r2SCAN gives V4Ni5 (No. 139) an average volume per atom of 12 A^3/atom. r2SCAN+U predicts that copper uranate (No. 14) has an average volume per atom of 13 A^3/atom. r2SCAN predicts that Y6FePd2 (No. 14) has an average volume per atom of 26 A^3/atom. r2SCAN gives GaSnO2F (No. 99) an average volume per atom of 14 A^3/atom. r2SCAN gives Sr2MgAl2 (No. 71) an average volume per atom of 30 A^3/atom. r2SCAN gives CaPd3As (Imma) an average volume per atom of 19 A^3/atom. r2SCAN gives LaRu2RhGa4 (R-3m) an average volume per atom of 17 A^3/atom. r2SCAN predicts that ScAmSe3 (No. 63) has an average volume per atom of 24 A^3/atom. r2SCAN gives Rh7SnBi2Te2 (No. 12) an average volume per atom of 20 A^3/atom. r2SCAN predicts that Na2PbP4O12 (No. 125) has an average volume per atom of 13 A^3/atom. r2SCAN gives Ti6VS12 (C2/m) an average volume per atom of 19 A^3/atom. r2SCAN gives La3MgP2N6 (P-3m1) an average volume per atom of 14 A^3/atom. r2SCAN+U+rVV10 predicts that C6H20CoN2O12 (P-1) has an average volume per atom of 8 A^3/atom. Experiment gives it a volume of 8.52 Å³/atom (298 K, diffraction). r2SCAN+rVV10 gives Rb2TaTe3 (P-1) an average volume per atom of 41 A^3/atom. r2SCAN predicts that Mg5ZrAu6 (No. 71) has an average volume per atom of 18 A^3/atom. r2SCAN predicts that RbCuPdSe5 (P21/m) has an average volume per atom of 26 A^3/atom. r2SCAN+U predicts that Sr8Fe8O23 (I4/mmm) has an average volume per atom of 12 A^3/atom. When it is measured, the volume is 11.79 Å³/atom (diffraction). r2SCAN gives Rb3Ag2ZnF9 (P-3m1) an average volume per atom of 16 A^3/atom. r2SCAN gives Sc4MgZr (C2/m) an average volume per atom of 24 A^3/atom. r2SCAN+rVV10 gives Cs6O(AsO4)Br (F-43m) an average volume per atom of 30 A^3/atom. r2SCAN predicts that Sr3Mg4 (I4/mmm) has an average volume per atom of 35 A^3/atom. r2SCAN gives Sr5Cu2N4 (P4/ncc) an average volume per atom of 21 A^3/atom. r2SCAN+rVV10 predicts that Cs2LiLaI6 (No. 164) has an average volume per atom of 44 A^3/atom. r2SCAN gives AgMn2Se4 (No. 10) an average volume per atom of 22 A^3/atom. r2SCAN+U+rVV10 predicts that Rb4MnBr6 (No. 167) has an average volume per atom of 35 A^3/atom. r2SCAN predicts that ScVIr2Sb2 (No. 31) has an average volume per atom of 20 A^3/atom. r2SCAN+rVV10 predicts that Ba6GaSb2 (No. 189) has an average volume per atom of 42 A^3/atom. r2SCAN gives HoRh2Ge2 (No. 139) an average volume per atom of 17 A^3/atom. r2SCAN predicts that Au3Sb2 (No. 164) has an average volume per atom of 23 A^3/atom. r2SCAN+U+rVV10 gives Fe2PuI8 (No. 12) an average volume per atom of 40 A^3/atom. r2SCAN+U gives Ba2LaCr2TaO8 (No. 123) an average volume per atom of 14 A^3/atom. r2SCAN gives Ca3Ni2Si4 (No. 12) an average volume per atom of 20 A^3/atom.